ordered Na0.5Li0.5AlSe2 (C222_1); HSE06@PBE; calculated smallest direct gap: 3.545 eV
rocksalt LaP, (001) surface, 18.1 Å slab; WC (remark: doubtful); density of states within about 0.2 eV of the Fermi level: 0.070 states/eV per atom
TiSeTe (P-6m2), P_Te center, 1 of 8 replaced; rev-vdW-DF2; density of states within about 0.4 eV of the Fermi level: 0.703 states/eV per atom
Ni2SiO4 (Fd-3m), Sb_Si center, 1 of 4 replaced; DFT (LDA) (remark: doubtful: the moment doesn't fit the electron count, so bands are partly filled on this k-mesh); net spin moment of the cell: 15.12 μB; largest spin moment on one atom: 1.487 μB
Pb3Ge2Si (P3m1), (11-20) surface, 4.5 Å slab; DFT-PBE; calculated smallest direct gap: 0.561 eV
ordered Hf0.5Zr0.25Ti0.25O2 (I-42m), Sc_Zr center, 1 of 4 replaced; PBEsol+U; calculated widest gap near the Fermi level: 3.720 eV; calculated gap between filled and empty levels: 0.000 eV
ordered Al0.75Ga0.25P (P-43m); hybrid DFT (HSE06); calculated widest gap near the Fermi level: 2.352 eV; calculated gap between filled and empty levels: 2.352 eV
A15 PtMo3, Vac_Pt (q = 0) center, calculated in a cell of 32 atoms; SCAN; density of states within about 0.4 eV of the Fermi level: 0.920 states/eV per atom
As2Te3, Te_As (q = 0) center in a sheet, supercell of 30 atoms, under tellurium-rich conditions; PET-OMat-S (machine-learned potential); defect formation energy: 0.54 eV
A7 Sb, (10-11) surface, 10.8 Å slab; WC; work function: 4.55 eV; vs experimental value: Sb (R-3m): work function = 4.7 eV
ordered Hf0.5Ti0.5N (Pmmn); PET-OMAD-S (machine-learned potential); lowest optical phonon at the zone centre (negative if imaginary): 131.1 cm⁻¹
ilmenite-type SnMnO3, Cr_Sn center, 1 of 8 replaced; DFT (r2SCAN); lattice constant a: 5.317 Å; lattice constant c: 14.38 Å; mean distance from the doped site to its 6 nearest neighbours: 2.004 Å; change in volume per atom: -2.369 %
FeNi3 (I4/mmm); DFT-PBEsol; density of states within about 0.4 eV of the Fermi level: 0.979 states/eV per atom; spin polarisation near the Fermi level: -53.59 %; largest spin moment on one atom: 2.754 μB; vs experimental value: Fe0.25Ni0.75 (Pm-3m): ordered moment = 3.1 μB (single crystal, for Fe, 300 K, atomically ordered, neutron scattering)
Zn2NiMnTe4 (Pmm2), P_Te center (next to 2 Mn and 2 Zn), 12.5% P doping, +2% biaxial strain in the (001) plane ({001} in the parent tetragonal cell); DFT-PBE (remark: doubtful); lattice constant a: 4.404 Å; lattice constant b: 8.758 Å; lattice constant c: 5.674 Å; mean distance from the doped site to its 4 nearest neighbours: 2.371 Å; change in volume per atom: -4.667 %
AgAu3 (C2/m), (010) surface, 8.6 Å slab; DFT-PBEsol; calculated band gap: 0.00 eV
L12 NiFe3 (Pm-3m); MEAM (force field); volume: 11.7 Å³/atom
rocksalt ThN, (001) surface, 7.7 Å slab; DFT-PBEsol; work function: 2.17 eV; vs experimental value: ThN (Fm-3m): work function = 3.1 eV
SiO2 (P6_322); AM05; calculated band gap: 5.47 eV; vs experimental value: SiO2 (amorphous, fused silica): band gap = 9.0 eV (298 K)
SnGeSi (Imm2), (100) surface, 6.2 Å thick hydrogen-passivated film; DFT (r2SCAN); electron affinity: 3.31 eV
rocksalt NiH; DFT-PBE; volume: 6.4 Å³/atom
ordered Mg2Ge0.5Si0.5O4 (P3m1); PBE+D3 (remark: doubtful: it includes the strain energy of another functional's geometry); energy of formation: -2.58 eV/atom
AlZn (R-3m), (11-20) surface, 8.6 Å slab; DFT-PBE; mean distance to the nearest neighbour: 2.690 Å; distance between the film's outermost nuclei: 6.940 Å; shortest distance between two atoms: 2.666 Å
CoNi (R-3m), (11-20) surface, 3.7 Å film; DFT-PBEsol; surface energy: 2.80 J/m2
WTiS4 (Imma); DFT (r2SCAN); density: 5.325 g/cm³; mean distance to the nearest neighbour: 2.415 Å; lattice constant a: 6.657 Å; lattice constant b: 6.996 Å; lattice constant c: 9.639 Å; mean distance from Ti to its 6 nearest neighbours: 2.430 Å
InSb (Cmcm), Cd_In center (next to 6 Sb), 1 of 12 replaced; r2SCAN+SOC (remark: doubtful: it includes the strain energy of another functional's geometry); substitution energy: 0.16 eV
ZrHf2Lu (P-6m2), (11-20) surface, 9.7 Å slab; DFT-PBEsol; mean distance to the nearest neighbour: 3.035 Å; distance between the film's outermost nuclei: 8.448 Å; shortest distance between two atoms: 2.937 Å
zircon-type HfSiO4; HSE06@PBE; calculated band gap: 7.48 eV; vs experimental value: HfSiO4 (amorphous): band gap = 6.0 eV
La4N2Se3 (Pnnm), (100) surface, 7.2 Å slab; DFT-PBE; mean distance to the nearest neighbour: 2.566 Å; distance between the film's outermost nuclei: 9.000 Å; shortest distance between two atoms: 2.283 Å
Sr4H4BrCl3 (I4mm); DFT-PBE; energy of formation: -1.54 eV/atom
Ge2SiN4 (I-42d), Li_i (q = 0) center, 28-atom supercell, elemental reference states; DFT-PBE; defect formation energy: 2.66 eV
Nb2TaC3 (P-3m1); PET-OMat-S (machine-learned potential); elastic constant C44: 199.9 GPa; Poisson's ratio (Hill average): 0.263; longitudinal speed of sound in a polycrystal: 7.243 km/s; transverse speed of sound in a polycrystal: 4.106 km/s; elastic Debye temperature: 604.5 K
β-Ag2Te (P2_1/c); DFT-PBEsol; lattice constant a: 7.831 Å; lattice constant b: 4.405 Å; lattice constant c: 8.985 Å; density: 8.710 g/cm³; mean distance to the nearest neighbour: 2.823 Å; β of the conventional cell: 122.4 °; vs experimental value: a = 8.162, b = 4.467, c = 8.973 Å (monoclinic beta phase, P21/c setting, on the paper's own axes), density = 8.5 g/cm³ (hessite)